Calculated properties

Formula  Symmetry  Case  Method  Computed lowest direct bandgap [eV]  experiment
InGaPSb  P3m1  at 3 GPa  HSE06+D3(BJ)  0.856  -
Hf<sub>2</sub>TiS<sub>6</sub>  -  freestanding sheet, under an in-plane biaxial strain of +1.5%  HSE06 hybrid DFT  1.535  -
ordered AgTa<sub>0.5</sub>Nb<sub>0.5</sub>O<sub>3</sub>  Amm2  -  GGA-PBEsol  1.511  -
HgCd3S3Se  P3m1  on the lattice of HgZn3S3Se  PBE0@PBE  2.283  -
K<sub>4</sub>HgP<sub>2</sub>  R-3m  -  HSE06@PBE  1.738  -
cubic InN  -  under biaxial strain of -4.5% in the (001) plane, other dimensions fixed  HSEsol  0.594  unstrained InN (zincblende, F-43m): band gap = 0.61 eV (direct)
ordered Sn<sub>0.2</sub>Si<sub>0.8</sub>C  P3m1  -  DFT-LDA  2.401  -
TiPBr  P3m1  under biaxial strain of -1.5% in the (0001) plane, other dimensions fixed  r2SCAN meta-GGA  1.409  -
ordered Ba<sub>0.5</sub>Sr<sub>0.5</sub>HfO<sub>3</sub>  P4/mmm  -  HSE06@PBE  5.730  -
ordered Mg<sub>0.25</sub>Zn<sub>0.75</sub>Te  Amm2  -  GGA-PBEsol  1.243  Mg0.25Zn0.75Te (alloy, F-43m): band gap = 2.4 eV (UV-vis-NIR transmittance)
PbCO<sub>3</sub>  R3m  -  GW (G0W0 from PBE)  4.554  PbCO3 (Pnma): band gap = 4.4 eV
ordered In<sub>0.4</sub>Al<sub>0.6</sub>P<sub>0.4</sub>As<sub>0.6</sub>  R3m  at 2 GPa  HSE06+D3(BJ)  1.797  -